First-principles data

Within r2SCAN, Na3TaSe2S2 [Fmm2] is found to have an atomic volume of 30.0 Å³ per atom.
the scandium iron oxide Sc₃FeO [#221] (-1% biaxial strain parallel to (111)) was studied in r²SCAN+rVV10, where its atomic volume equals 16.1 Å³ per atom.
Within PET-OMat-S (machine-learned potential), the yttrium cobalt palladium carbide Y₂CoPdC [#123] is found to have an atomic volume of 17.8 Å³ per atom.
the rubidium potassium oxide RbKO₂ [#15] was studied in MACE-MPA-0 (machine-learned potential), where its atomic volume equals 21.8 Å³ per atom.
HfGeO₄ [#65] (external pressure of 20 GPa) was studied in r2SCAN, where its atomic volume equals 10.2 Å³ per atom. In the lab, HfGeO4 (I41/a) at ambient pressure shows a volume of 10.34 Å³/atom (diffraction).
the lutetium copper gallium sulfide LuCu₂GaS₄ [#82] was studied in PBEsol, where its atomic volume equals 19.9 Å³ per atom.
the tantalum hafnium selenide TaHfSe₄ [#10] was studied in HSE06+D3(BJ), where its atomic volume equals 21.7 Å³ per atom.
Within HISS, Ni₂MnCu intermetallic [#15] (remark: not the ground state; doubtful) is found to have an atomic volume of 13.3 Å³ per atom.
Pt₃In₄ intermetallic [#166] was studied in PBEsol, where its atomic volume equals 19.2 Å³ per atom.
Within r2SCAN, Ga₄P₂AsSb [#156] (-1% [11̄00] uniaxial strain) is found to have an atomic volume of 22.8 Å³ per atom.
Li3TbBi2 [P-3m1] was studied in PBEsol, where its atomic volume equals 22.2 Å³ per atom. In the lab, it shows a volume of 22.48 Å³/atom (200 K, diffraction).
Within MACE-MPA-0 (machine-learned potential), Cd₂Zn₃SSe₄ [#160] is found to have an atomic volume of 25.5 Å³ per atom.